First-principles data

Compound; Space group; Theory; E_f [eV/atom]; experiment
Al2SbP; I-42d; r²SCAN+rVV10; -0.4; -
Nd4ZnS3; I4/mmm; r²SCAN; -1.8; -
ZnTaO3; P-1; HSEsol; -2.3; -
trigonal NbVGeC; #164; r²SCAN; -0.5; -
trigonal BaZrTeO6; #163; r²SCAN; -2.6; -
α-SnS; Pnma; optB86b-vdW; -0.5; formation enthalpy = -102 kJ/mol
ZrSnTe4; Cmc21; r²SCAN; -0.6; -
orthorhombic CaY2O4; #64; HSE06; -3.3; -
hexagonal Fe6Ge2B; #189; r²SCAN; -0.1; -
trirutile-type magnesium bismuthate; -; HSE06; -1.2; -
tetragonal PrAg2Si2; #139; r²SCAN; -0.5; -
1T-germanium diiodide; -; optB86b-vdW; -0.3; formation enthalpy = -77.83 kJ/mol (powder, 298 K, solution calorimetry)
La5Si3; I4/mcm; r²SCAN; -0.7; -
SrBiO3; P21/c; r²SCAN; -2.0; -
orthorhombic lithium potassium sulfate; #33; r²SCAN; -2.0; -
cubic Y2Pt2O7; #227; r²SCAN; -2.2; -